{"formula": "rhombohedral Ga₄NP₂As", "sg": "R3m", "xc": "DFT-PBEsol", "volume [Å³ per atom]": 18.5}
{"formula": "tetragonal Sc₂AlN₃", "sg": "I4/mmm", "case": "(001) biaxial strain, ε = +1%", "xc": "TM", "volume [Å³ per atom]": 10.7}
{"formula": "tetragonal Ti₃CoRh₂", "sg": "P4/mmm", "xc": "PET-OMat-S (machine-learned potential)", "volume [Å³ per atom]": 14.4}
{"formula": "orthorhombic LaRhGa", "sg": "Amm2", "xc": "PET-OMat-S (machine-learned potential)", "volume [Å³ per atom]": 22.8}
{"formula": "monoclinic ordered Al₀.₅In₀.₅P", "sg": "Cm", "xc": "DFT (r2SCAN)", "volume [Å³ per atom]": 22.9}
{"formula": "rhombohedral B₂Al₃N₃P₂", "sg": "R3m", "xc": "DFT (r2SCAN)", "volume [Å³ per atom]": 11.4}
{"formula": "hexagonal RhSn", "sg": "P6₃/mmc", "observed": "RhSn (P213): volume 16.92 Å³/atom (diffraction)", "xc": "DFT (r2SCAN)", "volume [Å³ per atom]": 19.0}
{"formula": "rhombohedral Cd₂Sc₂O₅", "sg": "R3m", "xc": "MACE-MPA-0 (machine-learned potential)", "volume [Å³ per atom]": 14.3}
{"formula": "AlGaO3", "sg": "Cmc21", "xc": "rVV10", "volume [Å³ per atom]": 10.3}
{"formula": "baddeleyite TiO₂", "case": "(001) biaxial strain, ε = +3%", "observed": "unstrained TiO2 (P21/c): volume 8.68 Å³/atom (diffraction)", "xc": "PET-MAD-S 1.6 (machine-learned potential)", "remark": "doubtful", "volume [Å³ per atom]": 10.7}
{"formula": "rhombohedral AgInSe₂", "sg": "R3̄m", "observed": "AgInSe2 (I-42d): volume 27.00 Å³/atom (diffraction)", "xc": "r²SCAN-L", "volume [Å³ per atom]": 22.9}
{"formula": "rhombohedral Y₂SbTe", "sg": "R3m", "xc": "mBEEF", "volume [Å³ per atom]": 29.9}
{"formula": "cubic Mn₃Rh", "sg": "Pm3̄m", "xc": "AM05", "volume [Å³ per atom]": 11.2}
{"formula": "monoclinic AgPb₂Br₅", "sg": "C2/c", "observed": "volume 29.22 Å³/atom (diffraction)", "xc": "DFT-PBEsol", "volume [Å³ per atom]": 28.3}
{"formula": "chalcopyrite CdSiAs2", "sg": "I-42d", "xc": "PET-OMAD-S (machine-learned potential)", "volume [Å³ per atom]": 23.7}
{"formula": "monoclinic CaHfSi₂O₇", "sg": "C2", "xc": "DFT (r2SCAN)", "volume [Å³ per atom]": 12.3}
{"formula": "cubic ScNi₄Cu", "sg": "F4̄3m", "xc": "MACE-MPA-0 (machine-learned potential)", "volume [Å³ per atom]": 12.7}
{"formula": "rhombohedral In₄BSb₅", "sg": "R3m", "xc": "WC", "volume [Å³ per atom]": 31.8}
{"formula": "Z phase (TaCrN)", "xc": "MACE-MPA-0 (machine-learned potential)", "volume [Å³ per atom]": 11.2}
{"formula": "trigonal KIrS₂", "sg": "P3̄m1", "xc": "PET-MAD-S 1.6 (machine-learned potential)", "volume [Å³ per atom]": 20.3}
{"formula": "tetragonal Cs₂SbOCl₅", "sg": "I4mm", "xc": "DFT (r2SCAN)", "volume [Å³ per atom]": 30.4}
{"formula": "rhombohedral ordered Zn₀.₈Hg₀.₂Te", "sg": "R3m", "xc": "hybrid DFT (HSE06)", "volume [Å³ per atom]": 30.2}
{"formula": "tetragonal MgZr₂Sn", "sg": "I4/mmm", "xc": "DFT (r2SCAN)", "volume [Å³ per atom]": 21.7}
{"formula": "tetragonal FePtNi₂", "sg": "P4/mmm", "xc": "DFT-PBEsol", "volume [Å³ per atom]": 12.0}